Simulation summary

[rev-vdW-DF2] hexagonal Mo1 S1 Se1 in P-6m2, no. 187, +3% uniaxial strain along [11-20]: hole effective mass mh* harmonically averaged over directions = 0.780 m_e, strain energy per atom = 8.874 meV atom⁻¹, σ (uniaxial, tension positive) = 4.920 GPa
[PW91] VSnS2Se2, sheet: DOS near EF (about ±0.2 eV) = 0.517 states/eV per atom, spin polarization near the Fermi level = 64.95 %, largest local magnetic moment (spin contribution) = 1.200 μB
[DFT-PBEsol] monoclinic As3 Ga8 P5 in Pm, no. 6 (remark: doubtful: it includes the strain energy of another functional's geometry): formation energy per atom = -0.34 eV per atom
[DFT-PBE] tetragonal Br1 Cs3 I2 in P4/mmm, no. 123: average volume per atom = 48.1 Å³ per atom
[GFN1-xTB (tight binding)] Si3C in P-4m2, +2.4% biaxial strain in the (001) plane: DOS near EF (about ±0.2 eV) = 0.109 states/eV per atom, strain energy per atom = 10.98 meV atom⁻¹, half-trace of the in-plane stress tensor (compression negative) = 4.582 GPa
[DFT-PBEsol] monoclinic Cu1 K1 O1 in C2/c, no. 15, at 2.5 GPa: calculated VBM–CBM gap = 1.53 eV
[DFT-r2SCAN] orthorhombic Ge3 Si7 in Imm2, no. 44, +3% biaxial strain in the (001) plane (remark: doubtful: the gap is so narrow that the bands may be inverted): conduction-band effective mass = 0.27 m_e
[MACE-MPA-0 (machine-learned potential)] γ-HMnO2 in P21/c: average volume per atom = 8.9 Å³ per atom [observed: volume = 8.45 Å³/atom (diffraction)]
[DFT-PBE] triclinic Bi3 O7 P1 in P-1, no. 2: hole effective mass mh* harmonically averaged over directions = 1.568 m_e
[PBE0@PBE] HfZrO4 in P21, -3.6% biaxial strain in the (001) plane, other dimensions held: calculated lowest direct band-gap energy E_dir = 6.635 eV
[DFT (LDA)] monoclinic hafnium(IV) oxide, +1% biaxial strain in the (010) plane (remark: doubtful): hole effective mass mh* harmonically averaged over directions = 2.362 m_e
[GW (G0W0 from PBE)] tetragonal Al3 As2 P1 in I-4m2, no. 119: calculated VBM–CBM gap = 2.13 eV
[DFT-PBE] HfZrSe4 in P-4m2 (remark: without LO-TO splitting): highest phonon wavenumber at q = 0 (without LO–TO splitting) = 226 cm⁻¹
[DFT-r2SCAN] orthorhombic lead monoselenide (PbSe) in Cmcm, no. 63 (remark: doubtful: it includes the strain energy of another functional's geometry): formation energy per atom = -0.63 eV per atom [observed: PbSe (cubic, Fm-3m): formation enthalpy = -100 kJ/mol (298 K)]
[DFT-PBEsol] rhombohedral Ca4 O6 Pt1 in R-3c, no. 167, on the lattice of Sr4PtO6: average nearest-neighbor distance = 2.215 Å, average first-shell bond length around the Ca site = 2.611 Å
[DFT-PBEsol] L12 CuNi3: a-axis lattice constant = 3.486 Å, crystallographic density Dx = 9.395 g/cm^3, average nearest-neighbor distance = 2.465 Å, minimum first-shell coordination distance d_min of Ni = 2.465 Å, distance from Ni to its farthest first-shell neighbor = 2.465 Å
[DFT (LDA)] orthorhombic As2 Ga2 In3 P3 in Imm2, no. 44, +0.75% biaxial strain in the (010) plane (remark: doubtful: the gap is so narrow that the bands may be inverted): conduction-band effective mass = 0.03 m_e
[DFT-PBE] monoclinic Nb1 O5 V1 in Cm, no. 8, -2.4% biaxial strain in the (001) plane: calculated lowest direct band-gap energy E_dir = 2.120 eV
[DFT (LDA)] monoclinic As1 Ga3 In1 P3 in Cm, no. 8, -1% biaxial strain in the (001) plane: calculated lowest direct band-gap energy E_dir = 0.784 eV
[DFT-PBEsol] cubic Au1 Na3 O1 in Pm-3m, no. 221 (remark: without LO-TO splitting): highest phonon wavenumber at q = 0 (without LO–TO splitting) = 370 cm⁻¹
[RPBE] orthorhombic Ba2 O6 Sc1 Ta1 in Pmm2, no. 25 (remark: doubtful): hole effective mass mh* harmonically averaged over directions = 1.625 m_e
[rigid-ion Morse (force field)] tetragonal Ba2 O6 Sn1 Ti1 in P4/mmm, no. 123, -1.5% biaxial strain in the (110) plane: strain energy per atom = 4.909 meV atom⁻¹, half-trace of the in-plane stress tensor (compression negative) = -4.009 GPa
[HSE06@PBE] omeiite (OsAs2), +0.5% biaxial strain in the (010) plane: calculated VBM–CBM gap = 1.21 eV [observed: unstrained OsAs2 (Pnnm): optical gap = 0.9 eV (300 K, direct)]
[PET-OMat-S (machine-learned potential)] Zr3MoSi4 in Pm: Hill shear modulus = 91.64 GPa, isotropic Young's modulus in the Voigt–Reuss–Hill (VRH) scheme = 228.9 GPa
[DFT (LDA)] orthorhombic Al3 Cd5 in F222, no. 22 (remark: doubtful): DOS near EF (about ±0.2 eV) = 0.361 states/eV per atom
[DFT-PBE] rhombohedral Al3 Lu1 O6 in R3, no. 146, on the lattice of GaAl3O6: average nearest-neighbor distance = 1.867 Å, ⟨d⟩ from the Lu site to its 6 NNs = 2.210 Å
[DFT (LDA)] tetragonal Cu1 O6 Sn5 in P4mm, no. 99, -1.2% biaxial strain in the (001) plane: average volume per atom = 15.8 Å³ per atom
[r²SCAN+rVV10] trigonal Sn3 Te8 Ti1 in P-3m1, no. 164: DOS near EF (about ±0.4 eV) = 0.542 states/eV per atom
[PBE+D3(BJ)] monoclinic As1 Bi1 F2 N2 in C2/c, no. 15, +3% shear strain between [001] and [010]: average nearest-neighbor distance = 1.833 Å, minimum first-shell coordination distance d_min of As = 1.730 Å, distance from As to its farthest first-shell neighbor = 1.802 Å
[PET-OMat-S (machine-learned potential)] MnP-type platinum monogermanide, +0.75% biaxial strain in the (001) plane: average volume per atom = 16.9 Å³ per atom [observed: unstrained PtGe (Pnma): volume = 16.08 Å³/atom (diffraction)]
[DFT-PBE] cubic Ga4 N1 in Pm-3m, no. 221, on the lattice of Ni4N (remark: without LO-TO splitting): highest phonon wavenumber at q = 0 (without LO–TO splitting) = 743 cm⁻¹
[PET-OMAD-S (machine-learned potential)] TaNbN2 in P-6m2 (remark: without LO-TO splitting): highest phonon wavenumber at q = 0 (without LO–TO splitting) = 663 cm⁻¹